DFT results

orthorhombic nickel monogermanide | DFT-PBE | largest Ni–ligand distance in the first coordination shell 2.826 Å
TiPtGe (F-43m), on the lattice of HfPtGe | GW (G0W0 from PBE) | computed lowest direct band-gap energy E$_{dir}$ 1.878 eV
indium aluminum oxide InAlO$_{3}$ (P6$_{3}$/mmc) | MACE-MPA-0+D3(BJ) (machine-learned potential) (remark: without LO-TO splitting) | highest optical phonon frequency at Γ 745 cm-1
Rb3TaO8 (I-42m) | HSE06@PBE | computed lowest direct band-gap energy E$_{dir}$ 5.759 eV
low cristobalite (silicon(IV) oxide) | PBE+D3 | computed lowest direct band-gap energy E$_{dir}$ 5.671 eV; vs measured: SiO2 (P42/mnm): optical gap = 8.75 eV (single crystal, 290 K, optical absorption threshold)
ScBiSe$_{2}$Te, sheet | DFT-PBEsol (remark: doubtful) | CBM depth below vacuum 4.11 eV
hafnium zirconium oxide HfZr$_{2}$O$_{6}$ (P-3m1) | MACE-MPA-0 (machine-learned potential) | volume per atom 11.3 Å3/atom
SnSi$_{3}$C$_{4}$ (P3m1) | HSE06@PBE | computed E$_{g}$ 1.95 eV